Simulation summary

The (20-1) surface of CaZn31O16Se16 (C2) was studied in r2SCAN, where its E_surf equals 0.7 J/m².

Cd2ZnTe3 (Cc) was studied in HSE06 with spin-orbit coupling where it matters, at 300 K, where its hole density-of-states effective mass (HSE06) equals 0.64 mₑ.

Within r2SCAN+rVV10, the neutral Se vacancy in ordered CdTe0.25Se0.75 (Pmm2) is found to have a change in net spin moment caused by a single vacancy of 0.00 μB.

The neutral Ag vacancy in Ag2HgSiTeS3 (Cm) (in the silver-rich limit) was studied in r2SCAN+rVV10, where its defect formation enthalpy ΔHf equals 0.3 eV.

Within r2SCAN+D4, Hg2O(NO3) (P2_1/c) is found to have a net magnetic moment μ of 0.0 μB/atom.

The (100) surface of La7Ta8VO8N16 (P1) was studied in r2SCAN (remark: may be polar), where its E_surf equals 1.5 J/m².

Within r2SCAN, InGeSe (R-3m) is found to have a density ρ of 5.23 g/cc, a ΔE vs. competing phases of 5 meV atom⁻¹ and a cohesive energy of 3.38 eV/atom.

Tl5Nb2S4Br9 (Immm) was studied in r2SCAN+rVV10, where its ΔEf equals -1.0 eV/atom.

potassium orthotungstate (K2WO4) (Pnma) was studied in r2SCAN+rVV10, where its average volume per atom equals 18 Å³ per atom. As measured, K2WO4 (C2/m) has a volume of 18.36 Å³/atom (diffraction).

barium zinc fluoride (BaZnF4) (Cmc2_1) was studied in HSE06, where its average volume per atom equals 15 Å³ per atom. Measurements on BaZnF4 (Cmc21) find a volume of 14.87 Å³/atom (200 K, diffraction).

Within r2SCAN, the (100) facet of Y2Zr3Ge4 (P2_1/c) is found to have a r²SCAN ΔE_ads(O) of -2.542 eV.

ThSnSe (P4/nmm) was studied in r2SCAN+rVV10, where its ΔEf equals -1.4 eV/atom.

Ra2Ga2O5 (Pbca) was studied in HSE06, where its calculated band gap Eg equals 4.3 eV.

Within r2SCAN, HfTa5Nb6 (Immm) is found to have a modulus of rigidity of 43 GPa and a modulus of elasticity of 120 GPa.

Within r2SCAN+U, V4Si4O13 (P-1) is found to have a density ρ of 3.68 g/cc and a ΔE vs. competing phases of 78 meV atom⁻¹.

LaYAu3 (Cmcm) was studied in r2SCAN, where its net magnetic moment μ equals 0.0 μB/atom.

Within r2SCAN, DyNi4In6 (I-42m) (remark: 4f levels left out) is found to have a calculated band gap Eg of 0.0 eV.

Within r2SCAN, interstitial C in Zr2TaC3 (I4/mmm) is found to have a binding energy of a single interstitial C atom of -3.46 eV, a ΔV_rel(C_i) of 12.3 Å^3 and a M_tot(host cell + one C atom) − M_tot(host cell) of 0.00 μB.

Within r2SCAN, LiGaS2 (Pna21) is found to have a bulk modulus K of 47 GPa.

W2Mo3Si3 (Ibam) was studied in PBEsol, where its calculated band gap Eg equals 0.0 eV.

Interstitial N in MAX-phase Zr2InN was studied in r2SCAN, where its binding energy of a single interstitial N atom equals 0.54 eV, its ΔV_rel(N_i) equals 11.8 Å^3 and its M_tot(host cell + one N atom) − M_tot(host cell) equals 0.00 μB.

Sr7Zr8Sb(BO3)16 (P1) was studied in r2SCAN0, where its ΔEf equals -3.1 eV/atom.

ZnV2O6 (C2/m) was studied in HSE06, where its Nv*K* (electrons, HSE06) equals 2.7, its HSE06 electron effective mass along the lightest direction equals 2.07 mₑ, its HSE06 electron effective mass along the heaviest direction equals 4.84 mₑ, its smallest HSE06-calculated vertical energy difference between the electron band and the next band near the CB edge equals 0.07 eV, its assured HSE06 conduction-band complexity factor equals 2.7 and its assured conduction-band density of states effective mass at the HSE06 level equals 4.87 mₑ.

TaAu8 (Immm) (spin polarization neglected) was studied in r2SCAN, where its ΔEf equals 0.0 eV/atom.